First-principles data

| Crystal | Symmetry | Case | experiment | Method | Remark | Result |
|---|---|---|---|---|---|---|
| trigonal Pb3Ge2Si | P3m1 | - | - | GGA-PBEsol | - | elastic constant C33 80.29 GPa; elastic constant C44 19.24 GPa; Poisson's ratio (Hill average) 0.287; longitudinal speed of sound in a polycrystal 3.183 km/s; transverse speed of sound in a polycrystal 1.740 km/s; elastic Debye temperature 184.0 K |
| antiperovskite Sc3InN | - | under uniaxial strain of -3.6% in the [110] direction | - | PET-OMat-S (machine-learned potential) | - | energy relative to the unstrained cell 15.73 meV/atom; uniaxial stress, positive in tension -8.052 GPa |
| rhombohedral LaNi2Ga | R-3m | - | - | GGA-PBEsol | - | density of states within about 0.2 eV of the Fermi level 0.746 states/eV per atom; mean Fermi velocity 3.809 10⁵ m/s; shear modulus (Hill average) 34.74 GPa; Young's modulus (Hill average) 92.69 GPa; elastic constant C11 173.5 GPa; elastic constant C12 70.72 GPa |
| trigonal BaCaZn2Pb2 | P-3m1 | - | - | AM05 | - | density of states within about 0.2 eV of the Fermi level 0.256 states/eV per atom |
| Ba2TiPbO6 | Fm-3m | - | - | GGA-PBEsol | doubtful | hole mass (harmonic mean over directions) 1.167 m_e |
| Ga6N5As | P31m | - | - | PET-OMat-S (machine-learned potential) | without LO-TO splitting | highest zone-center phonon frequency 614 cm⁻¹ |
| MoNb2S6 | R-3 | - | - | r2SCAN+rVV10 | - | density of states within about 0.2 eV of the Fermi level 0.527 states/eV per atom |
| Mg2Cd3SSe4 | R3m | +0.75% biaxial strain in the (0001) plane | - | rev-vdW-DF2 | - | calculated band gap 0.97 eV |
| B2 PdCu | - | biaxially strained by -0.5% in the (111) plane | - | GGA-PBEsol | without LO-TO splitting | highest zone-center phonon frequency 229 cm⁻¹ |
| CsCl-type RhAl | - | biaxially strained by -2% in the (111) plane | - | SCAN | - | volume 12.6 Å³ per atom |
| tetragonal Pd3NiSi2 | P-4m2 | - | - | r2SCAN+rVV10 | doubtful | density of states within about 0.2 eV of the Fermi level 0.515 states/eV per atom |
| tetragonal ZnNi2AuN | P4/mmm | keeping the MgNi2AuN lattice | - | r²SCAN | - | resistivity times mean free path, ρλ (in the basal plane) 15.99 10⁻¹⁶ Ω m²; resistivity times mean free path, ρλ (along c) 9.688 10⁻¹⁶ Ω m² |
| VAu5 | P2/m | - | - | vdW-DF-cx | - | net magnetic moment 0.00 μB per atom |
| orthorhombic BaCaZnBiAs | Cmc2_1 | - | - | HISS | - | volume 30.2 Å³ per atom |
| monoclinic Cu2HgSnSe3Te | Cm | - | - | PBEsol+D3(BJ) | - | density of states within about 0.4 eV of the Fermi level 0.165 states/eV per atom |
| orthorhombic SnSi5C6 | C222 | - | - | PET-OMAD-S (machine-learned potential) | - | volume 11.1 Å³ per atom |
| tetragonal AgGa2Ge | P4/mmm | keeping the MgGa2Ge lattice | - | PBEsol+D3(BJ) | - | density of states within about 0.2 eV of the Fermi level 0.343 states/eV per atom |
| Sr2Ir2AlSi | P4mm | -4.5% biaxial strain in the (001) plane, other dimensions held | - | HSE12 | - | calculated band gap 0.00 eV |
| Cd5HgZn2Te8 | P3m1 | - | - | PET-OMAD-S (machine-learned potential) | - | shear modulus (Hill average) 14.91 GPa; Young's modulus (Hill average) 39.95 GPa; elastic constant C11 61.45 GPa; elastic constant C12 34.62 GPa; elastic constant C13 26.18 GPa; elastic constant C33 78.76 GPa |
| RaMg2SeS2 | Immm | - | - | HSE | - | volume 24.9 Å³ per atom |
| monoclinic Ca2ZnNiRu | Cm | - | - | r²SCAN | - | net magnetic moment 0.19 μB per atom |
| monoclinic Bi3SbIn4O12 | Pm | - | - | r²SCAN | - | highest zone-centre vibration of the computed cell 566.6 cm⁻¹; energy of mixing from BiInO3 and SbInO3 in the Pnma structure 3.143 meV/atom |
| SrTiP2O8 | P-3 | - | - | GGA-PBEsol | - | calculated smallest direct gap 2.878 eV |
| α-MgCl2 | - | +3.6% shear, axes [1-100] and [11-20] | - | PBEsol+D3 | - | lowest optical phonon at the zone centre (negative if imaginary) 160.2 cm⁻¹ |
| tetragonal LaCo2GeSi | I4mm | - | - | GGA-PBEsol | - | density of states within about 0.2 eV of the Fermi level 0.801 states/eV per atom; shear modulus (Hill average) 73.92 GPa; Young's modulus (Hill average) 185.9 GPa; elastic constant C11 227.4 GPa; elastic constant C12 80.65 GPa; elastic constant C13 98.60 GPa |
| trigonal Pt2PdAu3 | P-3m1 | - | - | r²SCAN | doubtful | energy of mixing from PtPd2 and PtAu2 in the P-3m1 structure -31.32 meV/atom |
| rhombohedral CaY2P | R-3m | - | - | GGA-PBEsol | - | density of states within about 0.2 eV of the Fermi level 1.093 states/eV per atom; mean Fermi velocity 2.118 10⁵ m/s; shear modulus (Hill average) 18.14 GPa; Young's modulus (Hill average) 46.79 GPa; elastic constant C11 74.51 GPa; elastic constant C12 18.59 GPa |
| orthorhombic PbHgS2 | Pmc2_1 | - | - | MVS | - | mean electron effective mass 0.47 electron masses |
| tetragonal Rh2PdAuNi4Ge4 | I4mm | biaxially strained by +1.6% in the (001) plane | - | HSEsol | - | volume 13.2 Å³ per atom |
| β-InSe | P63/mmc | +1% uniaxial strain along [1-100] | unstrained InSe (P63/mmc): band gap 1.27 eV (300 K, optical absorption) | DD-r2SCANH | - | calculated smallest direct gap 1.558 eV |
| SrGeP2O8 | C2/m | -0.5% uniaxial strain along [010] | - | r2SCAN+D3(BJ)-ATM | - | mean electronic relative permittivity 2.800; long-wavelength refractive index (mean over directions) 1.673 |
| L12 Pt3Sn | Pm-3m | -1% biaxial strain in the (001) plane | - | r²SCAN | without LO-TO splitting | highest zone-center phonon frequency 177 cm⁻¹ |